First-principles data

HSE06+D3 predicts that LaFe4Sb12 [Im-3] has a Fe spin moment of 1.72 Bohr magnetons.

r2SCANh gives LaPO4 [P21/c] (on the r2SCAN structure) a theoretical minimum vertical gap between the valence and conduction bands of 6.87 eV. In the lab, it shows an optical gap of 8.0 eV (host exciton creation energy near 10 K).

B3LYP predicts that AlB2-type titanium diboride has an effective isotropic shear modulus μ of 256 GPa, an E (polycrystalline average) of 576 GPa, a Poisson's ratio (polycrystalline average) of 0.127, a stiffness matrix element C11 of 662 GPa, a stiffness matrix element C12 of 79.4 GPa and a stiffness matrix element C13 of 99.1 GPa. In the lab, it shows a shear modulus of 263 GPa, a Young's modulus of 560 GPa (hexagonal), a Poisson's ratio of 0.11 (polycrystal), a C11 of 690 GPa (single crystal), a C12 of 48 GPa (single crystal, dynamic resonance) and a C13 of 98.4 GPa (single crystal, 300 K, rectangular parallelepiped resonance).

MS2 gives layered perovskite SRO214 a compressional wave velocity v_p of 6.43 km/s, a transverse elastic wave velocity of 3.52 km/s and a Θ_D of 484 K. Measurements on it find a Debye temperature of 410 K (calorimetric, T^3 term of the specific heat).

G0W0@r2SCAN, plus r2SCAN's shift by spin-orbit coupling gives cubic Bi₁₂GeO₂₀ [I23, cubic] (r2SCAN-optimized structure) a theoretical minimum vertical gap between the valence and conduction bands of 3.77 eV.

RPBE gives Sn4As3 [R-3m] (remark: the same as without the splitting, since it is a metal in RPBE) a highest Γ-point phonon frequency including LO-TO splitting of 159 cm-1.

revPBE+D3 predicts that C15 LuFe₂ has a magnetic moment of 0.97 μ_B/atom. As measured, LuFe2 (Fd-3m) has a saturation moment per atom of 1 μB (upper end of the range 2.85-3.00 quoted from two earlier measurements).

r2SCANh gives Cu2CoSnS4 [I-42m] an average volume per atom of 19.5 Å3/atom. Experimentally, Cu2CoSnS4 (I-42m) has a volume of 19.63 Å³/atom (diffraction).

optB86b-vdW predicts that monoclinic Ba₂ZnV₂O₈ [P2₁/c, monoclinic] has a heat of formation of -2.77 eV atom⁻¹.

HSE06+D3 predicts that cubic Ba₂CoWO₆ [Fm3̄m, cubic] has a cell parameter a of 8.030 angstrom. Experiment gives it a = 8.108 Å (diffraction).

evGW0 gives orthorhombic thallium tetrathiophosphate [Pnma, orthorhombic] (r2SCAN+rVV10 optimized structure) a theoretical minimum vertical gap between the valence and conduction bands of 3.25 eV. Experiment gives Tl3PS4 (Pnma) a band gap of 2.2 eV (from P K emission and absorption edges, error 0.3 eV, X-ray emission and absorption).

BLYP gives orthorhombic perovskite NaOsO₃ an average volume per atom of 11.4 Å3/atom.

r²SCAN gives pseudowollastonite-type strontium metasilicate a cell parameter a of 12.327 angstrom, a b of 7.142 angstrom, a lattice parameter c of 10.883 angstrom and a lattice angle β of 111.60 degrees. Measurements on it find a = 12.305, b = 7.129, c = 10.861 Å (single crystal, single-crystal diffraction, on the paper's own axes).

PBE+D3 predicts that C-type lanthanum(III) oxide has a cell parameter a of 11.340 angstrom. In the lab, it shows a = 11.4 Å (C-type (cubic Mn2O3 type)).

HSE06+D3 gives rhombohedral nickel subsulphide [R32, rhombohedral] (remark: D3 may have made this false) a heat of formation of -0.44 eV atom⁻¹. Measurements on Ni3S2 (R32) find a formation enthalpy of -0.4477 eV/atom (298.15 K, high-temperature oxide-melt solution calorimetry).

r2SCAN+D3 predicts that rock-salt cadmium monoxide has a static dielectric constant of 16.6. As measured, CdO (Fm-3m) has a static permittivity of 22.